Computed values

Calculations on CrTi2VC4 (C2/m) (+1.6% biaxial strain in the (100) plane, other dimensions held) with GFN1-xTB (tight binding) yield an energy relative to the unstrained cell of 9.330 meV/atom and a mean in-plane stress, positive in tension of 9.156 GPa.

With PW91, we obtain for wurtzite SiGe (uniaxial strain ∥ [11-20]: -3%) an energy relative to the unstrained cell of 9.552 meV/atom and a uniaxial stress, positive in tension of -4.698 GPa.

With DFT-PBE, we obtain for Ti4Al2CN (P-3m1, no. 164) a volume of 14 Å³ per atom.

With DFT-PBEsol, we obtain for grattarolaite (Fe3PO7) (R3m) (remark: not the ground state; without LO-TO splitting) a highest zone-center phonon frequency of 1020 cm⁻¹.

Calculations on L10 MnNi (P4/mmm) (at 9 GPa) with DFT-PBE (remark: doubtful: the run may have ended in a false, metastable or unconverged electronic or spin state) yield a density of states within about 0.4 eV of the Fermi level of 0.924 states/eV per atom and a largest spin moment on one atom of 2.817 μB.

With WC, we obtain for nickel (Ni) (Fm-3m, no. 225) ((001) biaxial strain, ε = -0.75%) a density of states within about 0.2 eV of the Fermi level of 1.686 states/eV per atom, a mean Fermi velocity of 2.822 10⁵ m/s, a spin polarisation near the Fermi level of -79.29 % and a largest spin moment on one atom of 0.684 μB. As measured, unstrained Ni (Fm-3m) has an ordered moment of 0.6 μB (for Ni, reduced to saturation at 0 K).

With DFT-PBE, we obtain for GaInAsSb (P3m1, no. 156) ((0001) biaxial strain, ε = +0.75%) a strain normal to the (0001) plane of -0.368 %.

Calculations on KPb2PCl2 (P-6m2, no. 187) with PBE+D3(BJ) (remark: without LO-TO splitting) yield a highest zone-center phonon frequency of 239 cm⁻¹.

With DFT-r2SCAN, we obtain for LuSiGeNbO8 (I-4m2) a hole mass (harmonic mean over directions) of 4.541 m_e.

With GW (G0W0 from PBE), we obtain for the magnesium zirconium titanium sulfide Mg2ZrTiS6 (R3, no. 146) a calculated smallest direct gap of 2.450 eV.

With RPBE, we obtain for TiInN2 (P4/mmm) a formation energy of -0.4 eV per atom.

Calculations on the Ir-Sn compound IrSn4 (Ccce, no. 68) ((001) biaxial strain, ε = -0.75%) with DFT-r2SCAN yield a calculated band gap of 0.0 eV. Measurements on unstrained IrSn4 (I41/acd) find a band gap of 0 eV (a metal, no gap).

With RPBE, we obtain for HfTiSi2O8 (Immm, no. 71) a hole mass (harmonic mean over directions) of 1.889 m_e.

With DFT-r2SCAN, we obtain for CsCl-type AgCd a density of states within about 0.2 eV of the Fermi level of 0.245 states/eV per atom and a mean Fermi velocity of 15.10 10⁵ m/s.

With PET-OMAD-S (machine-learned potential), we obtain for GeSi2O6 (C2, no. 5) (uniaxial strain ∥ [001]: -1%) an energy relative to the unstrained cell of 0.338 meV/atom and a uniaxial stress, positive in tension of -0.855 GPa.

With DFT-PBE, we obtain for triiron silicide (Fe3Si) (Pm-3m, no. 221) a density of states within about 0.2 eV of the Fermi level of 0.745 states/eV per atom, a mean Fermi velocity of 2.349 10⁵ m/s, a spin polarisation near the Fermi level of -63.57 % and a largest spin moment on one atom of 2.125 μB. Measurements on Fe3Si (Fm-3m) find an ordered moment of 1.2 μB (for Fe).

Calculations on CoAgCu3 (Imm2) (-1.5% uniaxial strain along [010], other dimensions held) with MACE-MPA-0 (machine-learned potential) yield an energy relative to the unstrained cell of 1.405 meV/atom and a uniaxial stress, positive in tension of -2.308 GPa.

Calculations on MoSeTe (R3m) (-1.2% biaxial strain in the (0001) plane) with DFT (LDA) yield a calculated band gap of 0.6 eV.

Calculations on the tantalum niobium carbide Ta2NbC3 (C2/m, no. 12) with DFT-PBEsol yield a density of states within about 0.4 eV of the Fermi level of 0.318 states/eV per atom.

With DFT-PBE, we obtain for CdZn3S2Se2 (P3m1, no. 156) ((0001) biaxial strain, ε = -1.2%) a calculated smallest direct gap of 0.654 eV.

With HSE06@PBE, we obtain for the zinc tin oxide ZnSnO2 (P4mm, no. 99) a calculated band gap of 2.2 eV.

With DFT-PBEsol, we obtain for Ta2Se5 (Pmmn) a density of 5.789 g/cm³, a mean distance to the nearest neighbour of 2.381 Å, a lattice constant a of 4.751 Å, a lattice constant b of 15.28 Å, a lattice constant c of 5.982 Å and a mean distance from the Se site to its first shell of neighbours of 2.688 Å.

With DFT-r2SCAN, we obtain for a freestanding sheet of molybdenum trisulfide (MoS3) (uniaxially strained by +1.5% along a shortest lattice vector) (remark: doubtful: the cells may differ in a second way, such as a distortion that only some of them made, so their differences needn't come from the stated change) an ionization potential of 6.7 eV.

Calculations on the sodium bismuth selenide Na3BiSe4 (I-43m, no. 217) with PET-OMAD-S (machine-learned potential) (remark: without LO-TO splitting) yield a highest zone-center phonon frequency of 201 cm⁻¹.